r2SCAN run on Ca3MnGe2O8 (C2/c, no. 15) finished: largest spin moment on one atom = 4.550 μB
revTPSS run on beta-Cu2P2O7 (remark: not the ground state) finished: largest spin moment on one atom = 0.689 μB
PBE+U run on LuFeO3 (Cc) finished: largest spin moment on one atom = 4.260 μB; vs measured: LuFeO3 (P63cm): ordered moment 2.84 μB (for Fe, 6 K, neutron diffraction)
PBE+U run on Ba5MoCr4O15 (Amm2) finished: largest spin moment on one atom = 2.790 μB
PBEsol run on MgNiSc4O8 (F-43m, no. 216) finished: largest spin moment on one atom = 1.550 μB
r2SCAN run on LiCr3Co2O8 (R3m) finished: largest spin moment on one atom = 2.750 μB
PBE run on CoCl2, sheet, +2% uniaxial strain in its plane, at right angles to a shortest lattice vector finished: largest spin moment on one atom = 2.468 μB, energy relative to the unstrained cell = 1.065 meV/atom, uniaxial stress, positive in tension = 0.625 N/m
PW91 run on Co4Al3Fe (P4/mmm, no. 123), ε_biax = +3% in the (100) plane finished: largest spin moment on one atom = 2.825 μB
PBE+U run on Ag6CuVF12 (R-3, no. 148) finished: largest spin moment on one atom = 1.800 μB
PBE+U run on Li4Cu2Mn2O7 (C2/m, no. 12) finished: largest spin moment on one atom = 3.830 μB
r2SCAN run on Ag2CrNiO4 (C2/c) finished: largest spin moment on one atom = 2.770 μB
PBE0 run on Gd2O2Te (I4/mmm, no. 139), in the unit cell of La2O2Te finished: largest spin moment on one atom = 6.855 μB